crystal & symmetry & case & theory & remark & V/N [Å3/atom] & observed \\
\hline
LiAsSe$_2$ & C2/m & - & PBE+D2 & - & 20.6 & LiAsSe2 (Cc): volume = 21.74 Å³/atom (100 K, diffraction) \\
BaAl$_4$ & I4/mmm & - & r²SCAN+D4 & - & 23.3 & - \\
ScYTi2O6 & R32 & at 4.5 GPa & PBEsol & - & 10.7 & - \\
ordered CdSe$_{0.5}$Te$_{0.5}$ & R3m & +3% equibiaxial strain in (0001) & PBEsol & - & 32.2 & - \\
wurtzite gallium phosphide & P6$_3$mc & - & r2SCAN & - & 20.6 & GaP (F-43m): volume = 20.24 Å³/atom (diffraction) \\
In$_2$GaSeS$_3$ & P3m1 & +3% uniaxial deformation along [11-20] & r²SCAN+D3(BJ) & - & 24.7 & - \\
Mg$_3$Se$_2$S & Cmc2$_1$ & +1.5% equibiaxial strain in (010) & PET-OMat-S (machine-learned potential) & - & 26.0 & - \\
LaPb3 & Pm-3m & - & MACE-MPA-0 (machine-learned potential) & - & 30.5 & volume = 29.52 Å³/atom (diffraction) \\
Hf2CN & C2/m & C2/m order & PET-OMat-S (machine-learned potential) & - & 12.1 & - \\
Sc3BN4 & P21/m & - & r2SCAN & - & 11.5 & - \\
ordered Ga$_{0.5}$Al$_{0.5}$Sb$_{0.75}$P$_{0.25}$ & P3m1 & - & PBEsol & - & 26.6 & - \\
Ta$_2$O$_5$ (tantalum pentoxide) & Pbam & -1.2% equibiaxial strain in (010) & PBE & - & 17.3 & unstrained Ta2O5 (Pmmm): volume = 12.73 Å³/atom (diffraction) \\
GeSi$_4$C$_7$ & P-6 & - & PET-MAD-S 1.6+D3(BJ) (machine-learned potential) & doubtful: it relaxed to a cell whose proportions differ from the given one's by over 8% & 13.8 & - \\
Al6ScInN8 & R-3m & +2% biaxial strain in the (0001) plane & PBE & - & 9.7 & - \\
Pb$_3$ZrPtO$_7$ & I4mm & - & PBE & - & 15.2 & - \\
Sn3GeO4 & Cm & at 3 GPa & rVV10 & - & 16.4 & - \\
ordered AgBr$_{0.75}$Cl$_{0.25}$ & Pm-3m & - & GFN1-xTB (tight binding) & - & 24.4 & - \\
CaSnO$_2$S & P4/mmm & - & MACE-MPA-0 (machine-learned potential) & - & 17.1 & - \\
pyrolusite (manganese dioxide) & - & +1.5% uniaxial deformation along [110] & PET-OMat-S (machine-learned potential) & - & 9.9 & unstrained MnO2 (P42/mnm): volume = 9.25 Å³/atom (diffraction) \\
ordered Hf$_{0.5}$Zr$_{0.5}$Ge$_{0.5}$Si$_{0.5}$O$_4$ & I-4 & - & SevenNet-0 (machine-learned potential) & - & 10.3 & - \\
Zr2AlC MAX phase & P63/mmc & -2% biaxial strain in the (0001) plane & MACE-MPA-0 (machine-learned potential) & - & 16.8 & - \\
hexagonal lanthanum oxysulfide & - & -0.75% equibiaxial strain in (0001) & MACE-MPA-0 (machine-learned potential) & - & 19.7 & unstrained La2O2S (P-3m1): volume = 19.70 Å³/atom (diffraction) \\
CuIn2SnO6 & P-6m2 & - & PET-OMat-S (machine-learned potential) & - & 13.0 & - \\
ordered InGa$_{0.5}$Al$_{0.5}$O$_3$ & P-6m2 & +0.5% equibiaxial strain in (0001) & MACE-MPA-0 (machine-learned potential) & - & 11.7 & - \\
ordered In$_{0.6}$Al$_{0.2}$Ga$_{0.2}$As & Cm & -0.5% uniaxial deformation along [010] & PBEsol & - & 25.8 & - \\
Na$_2$Zn$_3$Te$_4$ & P-43m & +1% equibiaxial strain in (111) & LDA & - & 28.5 & - \\
InGa2N3 & Cm & - & PET-OMAD-S+D3(BJ) (machine-learned potential) & - & 12.5 & - \\
Au & Fm-3m & - & RPBE & - & 18.8 & volume = 16.96 Å³/atom (diffraction) \\
InCu7O4 & C2/m & -1% uniaxial strain along [001] & MACE-MPA-0+D3(BJ) (machine-learned potential) & - & 13.7 & - \\
TiNbSi$_4$ & Pmma & - & r2SCAN & - & 14.5 & - \\
NbW & Pm-3m & - & PET-OMAD-S (machine-learned potential) & - & 16.5 & - \\
Ba2PbP2 & P-4m2 & - & PBE & - & 34.0 & - \\